DFT results

Crystal, Symmetry, Functional, V/N [A^3/atom], experiment
magnesium vanadium fluoride (Mg2VF6), "P42/mnm, No. 136", r2SCAN+U, 11.4, -
strontium sulfate, "Cmcm, No. 63", r2SCAN+rVV10, 14.3, SrSO4 (Pnma): volume = 12.78 Å³/atom (diffraction)
calcium lanthanum antimonide (CaLa2Sb2), "P4/mbm, No. 127", r2SCAN, 32.6, -
anti-Ruddlesden-Popper Sr4P2O, I4/mmm, HSE06, 26.2, -